DFT results

When the (110) surface of zinc-blende InP (space group F-43m) (8.4 Å film) is calculated with PBE0@PBE, the ionization energy is 5.99 eV. Experimentally, the (110) surface of InP (F-43m) has an ionisation energy of 5.69 eV ((110) face, photoelectric threshold).
When the (010) surface of GeSiO4 (space group Cmmm) (12.3 Å film) is calculated with HSE06@PBE, the ionization energy is 9.14 eV.
When the (110) face of tetragonal YScN₂ (space group P4/mmm, tetragonal) (4.7 Å film) is calculated with HSE06, the ionization energy is 3.42 eV.
When the (010) face of orthorhombic AlBN₂ (space group Pmc2₁, orthorhombic) (20.1 Å film) is calculated with PW91, the ionization energy is 5.26 eV.
We ran r²SCAN on the (100) face of orthorhombic In₅P₄As (space group Imm2, orthorhombic) (8.5 Å film) and found that its ionization energy is 5.40 eV.
We ran HSE06@PBE on the (100) face of monoclinic ZnSnO₃ (space group C2/m, monoclinic) (12.6 Å film) and found that its ionization energy is 7.59 eV.
When a (11-20) film of ZnSiCS (about 8 Å thick (on the ordered crystal's own axes), with Te for the outermost S) is calculated with PBE, the ionization energy is 4.48 eV.
We ran optB88-vdW on a sheet of rhombohedral GeBiInTe₄ (space group R3m, rhombohedral) (1 layer) (remark: doubtful) and found that its ionization energy is 5.47 eV.